First-principles data

We ran GLLB-SC on SnGeSSe in Pmc21 and found that its reciprocal of the direction-averaged inverse hole effective mass is 0.281 mₑ. We ran rev-vdW-DF2 on WSiC2(11-20) in R3m (9.3-Å-thick slab) (remark: doubtful: it includes the strain energy of another functional's geometry) and found that its surface energy σ is 2.32 J/m^2. We ran PBEsol on the neutral Vac_Mo defect in cubic perovskite BaMoO3 (35-atom simulation cell) and found that its DOS near E_F (about ±0.4 eV) is 0.337 states/eV per atom. We ran PBE on the neutral Vac_Ba defect in cubic perovskite BaZrO3 (40-atom simulation cell) (remark: doubtful: the moment doesn't fit the electron count, so bands are partly filled on this k-mesh) and found that its net spin magnetic moment per cell is 1 μ_B and its maximum spin magnetic moment on a single atom is 0.051 μ_B. When ordered Zr0.5Ti0.5O2 in C2/m is calculated with PBEsol, the calculated E_gap is 2.71 eV. In experiments on Zr0.5Ti0.5O2 (alloy, Pbcn), the band gap is 3.65 eV (diffuse reflectance at room temperature). When CsCNS(100) in Pnma (4.0-Å-thick slab) is calculated with PBEsol, the electron affinity χ is 1.52 eV. We ran r2SCAN on Ta2NbN3(010) in Amm2 (4.4-Å-thick slab) (remark: doubtful: it includes the strain energy of another functional's geometry) and found that its surface energy σ is 3.42 J/m^2. When the (110) surface of ScHfCu2 in P4/mmm (9.0 Å film) is calculated with PBEsol, the mean nearest-neighbour distance is 2.624 angstrom, the separation of the film's two opposite outermost atomic planes is 7.123 angstrom and the smallest interatomic separation is 2.602 angstrom. When ordered PbS0.2Se0.4Te0.4 in R3m is calculated with MACE-MPA-0 (machine-learned potential), the c44 is 31.25 GPa. We ran PBE on LaPd2Sb2(100) in P4/nmm (7.0-Å-thick slab) (remark: doubtful: the average over energy may be far from the value at the Fermi level itself, and can even change the other way) and found that its DOS near E_F (about ±0.2 eV) is 0.558 states/eV per atom. When YSc2InN4 in I4/mmm is calculated with r2SCAN, the cell parameter a is 4.668 angstrom and the unit cell dimension c is 9.250 angstrom. When HfTa3Nb2N6 in Cm is calculated with r2SCAN (remark: doubtful: it includes the strain energy of another functional's geometry), the E_mix (ref. HfNb5N6 and HfTa5N6, both C2/m) is -16.00 meV/atom. We ran HSE06@PBE on the Br_Cl defect in CsCl in Pm-3m (1/16 substitution) and found that its calculated maximum gap around the Fermi energy is 6.391 eV and its calculated energy separation between the highest filled and lowest empty states is 6.391 eV. Experiment gives undoped CsCl (Pm-3m) a band gap of 8.3 eV. We ran PBE+D2 on a freestanding sheet of VSeTe in P-3m1 (3-layer) and found that its calculated E_gap is 0.00 eV. When the neutral Vac_Sc defect in ScHfSi in P6_3/mmc (36-atom supercell, elemental reference states) is calculated with PBEsol, the E_form is 1.90 eV. We ran PBE+D3(BJ) on the neutral Vac_N defect in wurtzite AlN (36-site supercell, μ_N at the N-rich limit) (remark: doubtful: it includes the strain energy of another functional's geometry) and found that its E_form is 6.08 eV. When WGeSi(100) in I4mm (8.1-Å-thick slab) is calculated with PBEsol, the DOS near E_F (about ±0.2 eV) is 0.548 states/eV per atom. We ran HSE03 on Bi2O2S(100) in I4/mmm (7.6-Å-thick slab) and found that its calculated E_gap is 2.26 eV. When a (001) thin film of Ag (~8 Å thick, outermost Ag replaced by Pd) is calculated with LDA (remark: doubtful), the DOS near E_F (about ±0.2 eV) is 0.513 states/eV per atom. When GeBiSbTe4 in R3m is calculated with SevenNet-0 (machine-learned potential) (remark: doubtful: it includes the strain energy of another functional's geometry), the enthalpy of formation is -0.17 eV per atom. We ran PBEsol on the neutral Vac_Al defect (site 2 of 3) in TiNbAl6 in Cmmm (48-atom supercell, elemental reference states) (remark: doubtful: it includes the strain energy of another functional's geometry) and found that its E_form is 2.88 eV. We ran PET-OMat-S (machine-learned potential) on ZrGeTe4(110) in Cmc2_1 (7.7-Å-thick slab) and found that its surface energy σ is 0.49 J/m^2. We ran EAM (force field) on CuAl6(100) in C2/m (13.3-Å-thick slab) and found that its surface energy σ is 1.12 J/m^2. When a neutral Ta vacancy in HfTa2NbC4 in C2/m (32-atom cell, from the pure elements) is calculated with PET-OMat-S (machine-learned potential), the E_form is 4.75 eV.